Compound & Symmetry & Case & Functional & Remark & Highest zone-center phonon [cm-1] & measured \\
\hline
ScInN2 & R-3m & - & PET-MAD-S 1.6 (machine-learned potential) & without LO-TO splitting & 608 & - \\
KHgAs & P6_3mc & - & PBEsol & without LO-TO splitting & 147 & - \\
Co15Al4 & P4/mmm & - & MEAM (force field) & without LO-TO splitting & 408 & - \\
Ti3Cu & Pm-3n & - & WC & without LO-TO splitting & 304 & - \\
GaSb-I & - & +3% axial strain in the [110] direction & MACE-MPA-0 (machine-learned potential) & without LO-TO splitting & 198 & GaSb (F-43m): highest zone-centre phonon 226 cm⁻¹ (by Raman scattering, on a bulk sample) \\
MgPb & Pmma & (001)-plane biaxial strain: +3% & MACE-MPA-0 (machine-learned potential) & doubtful: the result may have an error that comes from the set-up or the analysis; without LO-TO splitting & 155 & - \\
SiGe & P-6m2 & +2% uniaxial strain along [11-20], other dimensions held & PBEsol & without LO-TO splitting & 456 & Si0.5Ge0.5 (diamond-type random alloy, Fd-3m): highest zone-centre phonon 490 cm⁻¹ (film, 300 K, Raman scattering) \\
InGaSb2 & P3m1 & - & LDA & without LO-TO splitting & 210 & - \\
BiFeO2S & P4mm & - & MACE-MPA-0 (machine-learned potential) & not the ground state; without LO-TO splitting & 463 & - \\
B20 CoSi & - & (111)-plane biaxial strain: +1.5% & PBE & without LO-TO splitting & 420 & unstrained CoSi (B20 cubic, P213): highest zone-centre phonon 423.4 cm⁻¹ (single crystal, 40 K, inelastic neutron scattering) \\
LiInO2 & I41/amd & -3% biaxial strain in the (001) plane & PBEsol & without LO-TO splitting & 628 & - \\
WC-type NbN & - & +1% axial strain in the [0001] direction & PBE & without LO-TO splitting & 506 & - \\